DFT results

Task: estimate the r²SCAN result for mcbirneyite (Cu3V2O8).
Answer: vibrational free energy (50 K) 70 meV/atom, vibrational free energy (100 K) 69 meV/atom, vibrational free energy (200 K) 59 meV/atom, vibrational free energy (298 K) 41 meV/atom, vibrational free energy (600 K) -47 meV/atom and vibrational free energy (1000 K) -218 meV/atom

Q: What does r²SCAN give for NaBH4 in P42/nmc, no. 137 (remark: without LO-TO splitting)?
A: The highest zone-center phonon is 2465 cm-1.
As measured, NaBH4 (crystalline NaBH4, Fm-3m) has a highest zone-centre phonon of 2330 cm⁻¹ (powder, Raman spectroscopy).